GaAlO3 (space group R3m) (in the InAlO3 lattice) was studied in DFT-PBE, where its theoretical band gap equals 1.65 eV. Measurements on GaAlO3 (alloy, R-3c) find a band gap of 6.45 eV (film, XPS energy-loss onset).
Within DFT-HSE06, a freestanding sheet of MoO3 (under an in-plane biaxial strain of +0.8%) is found to have a theoretical band gap of 3.28 eV.
Within PBE+D3(BJ), BaSrMgTeO6 (space group F-43m) is found to have a theoretical band gap of 1.59 eV.
Within DFT-PBE, ordered In0.2Ga0.8As (space group Imm2) (-1% isotropic strain within the (001) plane) is found to have a theoretical band gap of 0.00 eV. In experiments on In0.2Ga0.8As (alloy, F-43m), the band gap is 1.13 eV (film, 300 K, direct; epitaxial single crystal on (100) GaAs, n = 1e17-1e18 cm-3, electroreflectance).
Within rev-vdW-DF2, InGa2As3 (space group Imm2) (+1% biaxial strain in the (010) plane) is found to have a theoretical band gap of 0.00 eV.
In8P3As2Sb3 (space group Pm) was studied in DFT (LDA), where its theoretical band gap equals 0.00 eV.
Within PBEsol0, AuCuBr2 (space group P3m1) (in the AuCuCl2 lattice) is found to have a theoretical band gap of 1.40 eV.
Within r²SCAN0, Sc2InAlN4 (space group Pmmm) is found to have a theoretical band gap of 3.03 eV.